Formula  Symmetry  Case  Theory  Remark  Result  experiment
Ti5VO10  Amm2  +3% biaxial strain in the (001) plane, other dimensions held  CHGNet 0.3.0 (machine-learned potential)  -  energy relative to the unstrained cell 17.50 meV/atom; mean in-plane stress, positive in tension 7.529 GPa  -
B₆N₅Sb  Cm  -  rev-vdW-DF2  -  density 2.867 g/cm³; mean distance to the nearest neighbour 1.521 Å; lattice constant a 13.14 Å; lattice constant b 2.551 Å; lattice constant c 9.955 Å; β of the conventional cell 117.0 °  -
spinel Ni₃O₄  -  -  DFT (PBEsol)  -  density 6.200 g/cm³; mean distance to the nearest neighbour 1.891 Å; lattice constant a 8.012 Å; mean distance from the Ni site to its first shell of neighbours 1.913 Å  -
Mo₂WNb  Fm3̄m  -  SevenNet-0 (machine-learned potential)  without LO-TO splitting  highest zone-center phonon 154 cm-1  -
NbTi3O8  C2/m  -  MACE-MPA-0 (machine-learned potential)  -  volume 11 Å³/atom  -
MgCuF3  P2/m  -  mBJ  -  electron effective mass 1.01 m_e  -
PdSr₂O₃  Immm  -1% uniaxial strain parallel to [001]  r2SCAN meta-GGA  -  energy relative to the unstrained cell 1.223 meV/atom; uniaxial stress, positive in tension -2.462 GPa  -
zincblende AgI  -  (001) plane strained biaxially by +1.5%  DFT (PBE)  -  static dielectric constant 8  unstrained AgI (sphalerite, F-43m): static permittivity 10
PbSb2O6-type SrSb2O6  P-31m  -  DFT (PBE)  -  theoretical band gap 2.8 eV  band gap 5.0 eV (powder, optical)
Ti₃GeO₈  Cmmm  (010) plane strained biaxially by +1.2%  GFN1-xTB (tight binding)  -  hole mass (harmonic mean over directions) 1.101 m_e; energy relative to the unstrained cell 3.313 meV/atom; mean in-plane stress, positive in tension 4.656 GPa  -
KMgScN2  P-4m2  -  DFT (PBEsol)  -  elastic constant C13 9.78 GPa; elastic constant C33 68.70 GPa; elastic constant C44 4.03 GPa; Poisson's ratio (Hill average) 0.300  -
SnMoTe4  P2/m  -  r2SCAN+rVV10  -  density of states within about 0.2 eV of the Fermi level 0.598 states/eV per atom  -
KBiHf2O6  Amm2  at 15 GPa  DFT (PBEsol)  -  theoretical band gap 3.7 eV  -
TaHf₅N₆  Amm2  (001) plane strained biaxially by -1.6%  DFT (PBE)  doubtful  energy relative to the unstrained cell 11.70 meV/atom  -
Bi₂Se  P3̄m1  +3.6% uniaxial strain parallel to [112̄0]  GFN1-xTB (tight binding)  doubtful: it relaxed to a cell whose proportions differ from the given one's by over 8%  volume 29 Å³/atom  -
CuZnTe₂  P4/mmm  -  HSE06 hybrid DFT  -  theoretical band gap 0.0 eV  -